TlPbI<sub>3</sub> [Pm-3m, No. 221] / GW (G0W0 from PBE) / computed direct band gap 1.941 eV [measured: TlPbI3 (Cmcm): band gap = 2.17 eV (single crystal, UV-vis-IR absorption spectroscopy)]
wurtzite GaP [P63mc], +2.4% uniaxial strain along [11-20] / GW (G0W0 from PBEsol) / computed energy gap 1.72 eV [measured: GaP (P63mc): band gap = 2.19 eV (nanostructure, film, 10 K, photoluminescence excitation)]
Mn2PtZn [P4mm] / LAK (remark: not the ground state) / average DOS within approximately ±0.2 eV of the Fermi level 0.544 states/eV per atom / average electron speed at the Fermi level 3.781 10⁵ m/s / electron spin polarization in an energy window around E<sub>F</sub> -47.96 % / largest on-site spin moment 3.685 μB
4H-Ge [P63/mmc], +1.2% biaxial strain in the (0001) plane / GGA-PBE / atomic volume 24.4 Å³/atom [measured: unstrained Ge (Fd-3m): volume = 22.63 Å³/atom (diffraction)]